First-principles data

When Li4HfPtO6 [No. 5] is calculated with r2SCAN, the average electron effective mass is 2.19 m_e.
When Ag2SiSe3 [No. 14] (uniaxial [010] strain of -3.6%, laterally clamped) is calculated with PET-OMat-S (machine-learned potential) (remark: without LO-TO splitting), the highest Γ-point phonon frequency is 447 cm⁻¹.
We ran PET-OMat-S (machine-learned potential) on PbSnSSe [No. 10] (under uniaxial strain of -0.5% in the [100] direction) and found that its cell volume per atom is 27.5 Å³/atom.
When Na2WO4 [No. 121] is calculated with HSE12, the cell volume per atom is 19.1 Å³/atom. Experimentally, Na2WO4 (Fd-3m) has a volume of 13.59 Å³/atom (298 K, diffraction).
We ran MS0 on RbSrCO3F [No. 187] (+1% (10-10) biaxial strain) and found that its E_strained − E_unstrained is 0.672 meV atom⁻¹ and its average in-plane stress (tensile positive) is 0.903 GPa.
When CN6O [No. 62] is calculated with HSE06+D3(BJ), the calculated band-gap energy is 5.19 eV.
We ran r2SCAN on Sc2TiCu3 [Cmmm] (on the lattice of Sc2TiPd3) and found that its net spin moment is 0.20 μB/atom.
We ran LDA on F [No. 176] (external pressure of 1 GPa) and found that its softest optical mode frequency at q = 0 (negative if unstable) is -132.3 cm⁻¹.
We ran AM05 on Hf2Ag [No. 139] and found that its density of states within about 0.2 eV of the Fermi energy is 0.417 states/eV per atom and its avg. Fermi velocity v_F is 4.693 10⁵ m/s.
When TaVCrRu [P4mm] is calculated with r2SCAN, the cell volume per atom is 14.0 Å³/atom.
When SnTaGe2 [Pmc21] is calculated with r2SCAN, the ΔE_f is 0.33 eV atom⁻¹.
When Ga3Al3P2Sb4 [No. 156] (under uniaxial strain of +0.75% in the [11-20] direction) is calculated with SCAN, the calculated band-gap energy is 0.00 eV.
When Cd2Mg5Se7 [R3m] is calculated with AM05, the reciprocal of the direction-averaged inverse hole effective mass is 0.494 m_e.
When AgHg2GaTe4 [No. 121] (+2.4% (001) biaxial strain) is calculated with r2SCAN, the softest optical mode frequency at q = 0 (negative if unstable) is 23.13 cm⁻¹.
We ran AM05 on Ti3Ge [No. 221] and found that its cell volume per atom is 15.5 Å³/atom.
We ran HSE06 on CdZnS2 [R3m] (-1.6% uniaxial strain along [0001]) and found that its calculated band-gap energy is 2.51 eV.
We ran PET-OMat-S (machine-learned potential) on Ga4Al2N5Sb [No. 156] (remark: without LO-TO splitting) and found that its highest Γ-point phonon frequency is 683 cm⁻¹.
We ran r2SCAN+rVV10 on GeSb2S4 [No. 166] (-2% (0001) biaxial strain) and found that its E_strained − E_unstrained is 7.128 meV atom⁻¹ and its average in-plane stress (tensile positive) is -2.537 GPa.
We ran HSE06 on BaPt2Zn3 [No. 191] (remark: without LO-TO splitting) and found that its highest Γ-point phonon frequency is 200 cm⁻¹.
When AuBiS2 [No. 166] ((0001) plane strained biaxially by +1.5%, remaining dimensions unchanged) is calculated with HSE06, the calculated band-gap energy is 1.21 eV.
We ran PET-OMAD-S (machine-learned potential) on ZnInGa3 [Cm] and found that its cell volume per atom is 19.2 Å³/atom.
When Ba2Bi2O2Te3 [C2/m] is calculated with HSE06, the mean bond length at the Te site for 2-fold coordination is 3.124 angstrom.
When ScAlSi2O7 [C2] (on the lattice of LuAlSi2O7) is calculated with HSE06, the calculated band-gap energy is 6.25 eV.
When Pt2Pd3 [No. 139] (+1% (110) biaxial strain) is calculated with HSE06, the density of states within about 0.2 eV of the Fermi energy is 1.323 states/eV per atom, the E_strained − E_unstrained is 0.727 meV atom⁻¹ and the average in-plane stress (tensile positive) is 0.749 GPa.
When InAsS3 [No. 12] (lattice parameters set to InSbS3 values) is calculated with optB88-vdW, the calculated E_g (direct) is 1.095 eV.
We ran r2SCAN+SOC on Hf2Zr2CN [No. 65] and found that its cell volume per atom is 16.2 Å³/atom.
We ran LDA on AgHg2InTe4 [No. 121] and found that its elastic constant C44 is 21.64 GPa, its highest Γ-point phonon frequency of the simulation cell is 167.3 cm⁻¹, its ν_H is 0.357, its speed of sound (longitudinal, polycrystalline) is 3.092 km/s, its transverse sound velocity v_t of the polycrystalline aggregate is 1.459 km/s and its θ_D from elastic constants is 152.1 K.
When MoIrCuAl3 [No. 10] is calculated with HSE06, the calculated band-gap energy is 0.00 eV.
When Mg2CdO3 [No. 15] (lattice parameters set to Mg2ZnO3 values) is calculated with HSEsol, the calculated E_g (direct) is 3.883 eV.
When Ca3Al4Zn2 [No. 189] is calculated with HISS (remark: doubtful), the density of states within about 0.2 eV of the Fermi energy is 0.337 states/eV per atom.
When Ba2NiGe [No. 160] is calculated with HSE06, the density of states within about 0.2 eV of the Fermi energy is 0.415 states/eV per atom and the avg. Fermi velocity v_F is 3.983 10⁵ m/s.
When ZnSnTe2 [No. 166] is calculated with PET-OMAD-S (machine-learned potential), the Hill-averaged shear modulus G_H is 22.61 GPa, the VRH Young's modulus is 58.97 GPa, the elastic constant C11 is 73.81 GPa, the elastic constant C12 is 35.29 GPa, the elastic constant C13 is 37.70 GPa and the elastic constant C33 is 84.29 GPa.